compound  space group  system  lab value  functional  remark  result
La3Tl4Sn2  C2/m  -  -  PBEsol  -  density of states within about 0.4 eV of the Fermi energy 0.356 states/eV per atom
MoOBr$_4$  I4, No. 79  Cl substitutional on O (Cl$_{\mathrm{O}}$), substitution level 1/5  -  r2SCAN  -  total spin magnetic moment of the cell 1 μ_B; maximum local spin moment 0.327 μ_B
Cs$_3$CdCl$_5$  I4/mcm, No. 140  -  -  HSE06  -  calculated maximum gap around the Fermi energy 4.812 eV; calculated energy of the lowest unoccupied state relative to the highest occupied state 4.812 eV
HfSTe  P2/m, No. 10  sheet, thickness 1 layer  -  rVV10  -  cleavage energy 0.4 J/m²
ScZr$_3$Rh$_{12}$  P4/mmm, No. 123  neutral vacant Rh site (Va$_{\mathrm{Rh}}$) (site 1 of 5), cell size N$_{atoms}$ = 32  -  r2SCAN  -  mean outward relaxation of the nearest neighbours around the defect -0.019 Å; maximum host-atom displacement Δr$_{max}$ 0.034 Å
1T-PtSe2  P-3m1  Te substituting for Pt, 1 in 9  -  GFN1-xTB (tight binding)  -  density of states within about 0.4 eV of the Fermi energy 0.469 states/eV per atom
Ta$_6$CoSn$_2$  P31m, No. 157  Bi substitutional on Sn (Bi$_{\mathrm{Sn}}$), substitution level 1/6  -  r2SCAN+SOC  -  density of states within about 0.4 eV of the Fermi energy 0.586 states/eV per atom
HfTa$_3$Si$_2$  Fmm2, No. 42  -  -  r2SCAN  -  a 5.086 Å; b-axis length 8.894 Å; c lattice constant 8.771 Å
Ta$_2$MoPd  P4/mmm, No. 123  -  -  MS0  -  density of states within about 0.4 eV of the Fermi energy 0.778 states/eV per atom
Mg2Rh3In  P4/mmm  Al substituting for In, 1 in 4  -  r2SCAN+SOC  -  density of states within about 0.4 eV of the Fermi energy 0.425 states/eV per atom
CrAg$_8$(001) surface  I4/mmm, No. 139  6.1 Å thin film  -  r2SCAN  -  average nearest-neighbour interatomic distance 2.866 Å; z$_{max}$ − z$_{min}$ of the slab's atomic positions 4.087 Å; min. internuclear distance 2.863 Å
ScPd$_6$Sn$_2$(10$\bar{1}$0) surface  P$\bar{6}$2m, No. 189  19.4 Å thin film  -  SCAN+rVV10  -  density of states within about 0.2 eV of the Fermi energy 0.313 states/eV per atom
CrNiP  P$\bar{6}$2m, No. 189  S substitutional on P (S$_{\mathrm{P}}$) (9-fold site), substitution level 1/9  -  PBEsol  doubtful  density of states within about 0.4 eV of the Fermi energy 0.890 states/eV per atom; spin polarization near E$_F$ -3.12 %; total spin magnetic moment of the cell 5.809 μ_B; maximum local spin moment 1.417 μ_B
CsPdO$_6$I  P312, No. 149  -  -  PBEsol  -  lowest optical-branch frequency at the BZ center (negative for an imaginary mode) 51.91 1/cm
Hf$_2$TiGe$_2$  P4/mbm, No. 127  -  -  LDA  doubtful: it includes the strain energy of another functional's geometry  E$_f$ -0.8 eV atom⁻¹
SiS$_2$  -  Ga substitutional on Si (Ga$_{\mathrm{Si}}$) in a sheet, 6.25% Ga-doped  -  r2SCAN  -  maximum local spin moment 0.066 μ_B
B2 MnPd  -  -  -  PBEsol+DMFT  not the ground state  largest screened d-shell local moment in the paramagnetic phase 3.977 μ_B; largest equal-time local magnetic moment of any d shell 4.053 μ_B
Ge  I4/mmm, No. 139  -  Ge (Fd-3m): volume = 22.64 Å³/atom (298 K, diffraction)  r2SCAN  -  volume per atom 19 Å³ per atom
Rb$_2$MgCdF$_6$  Fm$\bar{3}$m, No. 225  -  -  BLYP+D3(BJ)  doubtful: it includes the strain energy of another functional's geometry  E$_f$ -3.2 eV atom⁻¹
In$_2$GaPSb$_2$(11$\bar{2}$0) surface  P3m1, No. 156  4.4 Å thin film  -  HSE06  -  calculated VBM–CBM gap 1.9 eV
PtCo$_2$Cu$_2$Al$_5$  C2/m, No. 12  -  -  BEEF-vdW  -  E$_f$ -0.4 eV atom⁻¹
MgCdSSe(010) surface  Pmc2$_1$, No. 26  14.4 Å thin film  -  r2SCAN  -  ionization energy 6.4 eV
Ni$_9$Zn$_2$Sb  P4/mmm, No. 123  Pb substitutional on Sb (Pb$_{\mathrm{Sb}}$), substitution level 1/4  -  r2SCAN  -  energy of substitution 1.3 eV
BaCuSn2  Cmcm  (001) surface, 4.6 Å film  -  PBEsol  -  specific surface energy 0.8 J/m²